Simulation summary

[HSE06] TiSiO4 (titanium orthosilicate) in P6_3mc: E_f = -3.04 eV atom⁻¹
[r2SCAN] MgCd2S2Te in P3m1, under biaxial strain of +1.5% in the (0001) plane (remark: without LO-TO splitting): highest optical phonon frequency at Γ = 299 1/cm
[optB88-vdW] RuCuP in F-43m: mean density of states in a window of roughly ±0.2 eV centred on E_F = 0.525 states/eV per atom, ⟨v_F⟩ = 5.903 10⁵ m/s
[PET-OMAD-S (machine-learned potential)] Au3Cd2 in I4/mmm (remark: doubtful: it relaxed to a cell whose proportions differ from the given one's by over 8%): arithmetic mean of the Voigt and Reuss shear moduli = 18.34 GPa, modulus of elasticity (Hill average) = 52.31 GPa, elastic stiffness coefficient c11 = 128.3 GPa, elastic stiffness coefficient c12 = 108.0 GPa, elastic stiffness coefficient c13 = 117.0 GPa, elastic stiffness coefficient c33 = 130.5 GPa
[EAM (force field)] Pd5Au2Cu in I4/mmm: elastic stiffness coefficient c44 = 64.09 GPa, polycrystalline Poisson's ratio ν (Hill average) = 0.386, speed of sound (longitudinal, polycrystalline) = 4.129 km s⁻¹, S-wave velocity of the polycrystalline material = 1.781 km s⁻¹, Debye characteristic temperature from elastic data = 243.1 K
[r2SCAN] Ti3NiRh2 in P4/mmm: mean density of states in a window of roughly ±0.2 eV centred on E_F = 1.191 states/eV per atom
[DD-RSH-CAM] ScCuOTe in P4/nmm: theoretical lowest direct bandgap = 2.125 eV
[r²SCAN+SOC] LuPd in Cmcm, fixed YPd cell: mean density of states in a window of roughly ±0.2 eV centred on E_F = 0.610 states/eV per atom, ⟨v_F⟩ = 5.413 10⁵ m/s
[HISS] NaIrTe2 in P-3m1: Debye characteristic temperature from elastic data = 226.8 K
[PBEsol] Cs3AgBr4 in Pm-3m: electron band mass = 0.34 mₑ
[PBEsol] CsNa2RhCl6 in R-3: cell volume per atom = 30.2 Å³/atom
[HSE03] ScCo2Zr in Fm-3m: theoretical bandgap energy = 0.00 eV
[PBEsol] K2TlInO4 in P2/m: Debye characteristic temperature from elastic data = 347.3 K
[r2SCAN] YScSe2O6F2 in Pm: cell volume per atom = 15.5 Å³/atom
[r2SCAN] Ca2AuN in R-3m: cell volume per atom = 20.2 Å³/atom [observed: Ca2AuN (Cmcm): volume 19.89 Å³/atom (diffraction)]
[MACE-MPA-0 (machine-learned potential)] Cs2KCuF6 in Fm-3m, -2.4% biaxial strain in the (111) plane, other dimensions held (remark: without LO-TO splitting): highest optical phonon frequency at Γ = 465 1/cm